Computed values

Crystal  Space group  Method  Remark  ΔEf [eV atom⁻¹]  expt.
Hf3Mo2Ga3  P63/mcm, no. 193  PBE  doubtful: it includes the strain energy of another functional's geometry  -0.37  -
TaRu2  Fd-3m, no. 227  PBEsol  doubtful: it includes the strain energy of another functional's geometry  -0.03  -
spinel NiCo2S4  -  WC  doubtful: it includes the strain energy of another functional's geometry  -0.59  -
Ir3Ga  Pm-3m, no. 221  PBEsol  -  -0.03  -
GaAl6As6Bi  R3m, no. 160  optB88-vdW  -  -0.48  -
FeB  Pnma, no. 62  PBEsol  -  -0.45  formation enthalpy -71.13 kJ/mol (298 K)
NbWS2Se2  P-6m2  PBE  doubtful: it includes the strain energy of another functional's geometry  -0.77  -
Cs6Fe2O5  C2/m, no. 12  PBE+U  -  -1.43  -
PbSi5N8  F-43m, no. 216  PBEsol  -  -0.72  -
Li3In2CoO6  C2/m, no. 12  PBEsol  -  -1.70  -
W7Mo  C2/m, no. 12  PET-OMat-S (machine-learned potential)  -  0.00  -
BaAl2ZrO6  R32  r²SCAN  doubtful: it includes the strain energy of another functional's geometry  -3.20  -
TlAlF4  P4/mmm, no. 123  LDA  -  -3.27  -
Mg2CaHgO4  R3m, no. 160  r²SCAN  doubtful: it includes the strain energy of another functional's geometry  -2.25  -
PtNiSi3  P3m1, no. 156  PBEsol  -  -0.34  -
Sc3In2N5  R-3m, no. 166  MACE-MPA-0+D3(BJ) (machine-learned potential)  -  -1.20  -
Ru2PdNi2Si10  R3m  vdW-DF-C09  -  -0.31  -
Al3As2Sb  C222, no. 21  PET-OMat-S+D3(BJ) (machine-learned potential)  -  -0.27  -
KCdCl3  Pm-3m, no. 221  PET-OMAD-S (machine-learned potential)  -  -1.44  KCdCl3 (Pnma): formation enthalpy -844.7 kJ/mol (298 K, quoted from Glushko's handbook)
CoAgAl2  P3m1  MACE-MPA-0 (machine-learned potential)  -  -0.02  -
Mg3CdZn2Se6  P3m1, no. 156  PBE  -  -0.95  -
Mg2GeO4  P-3m1  r²SCAN  -  -2.50  -
Ga2AlAs3  Cc, no. 9  PBEsol  -  -0.35  -
MgSnO2  P4/nmm, no. 129  SevenNet-l3i5 (machine-learned potential)  -  -1.77  -
Hf5ZrCN5  Cm, no. 8  PET-OMat-S (machine-learned potential)  -  -1.70  -
Mn3S2Te  P3m1, no. 156  r²SCAN  not the ground state; doubtful: it includes the strain energy of another functional's geometry  -0.84  -
GeSc2Te4  Cmme, no. 67  PBE  -  -0.81  -
NbTi4N5  R-3m, no. 166  r²SCAN  -  -1.79  -
SrNi2Bi2  P21/m  PBE  -  -0.29  -
RbMgBO3  P63/mmc, no. 194  MACE-MPA-0 (machine-learned potential)  -  -2.39  -
Sn2Ge4Se3Te3  Cm, no. 8  LAK  doubtful: it includes the strain energy of another functional's geometry  -0.01  -
LiInSe2  I4/mcm, no. 140  PBEsol  doubtful: it includes the strain energy of another functional's geometry  -0.71  -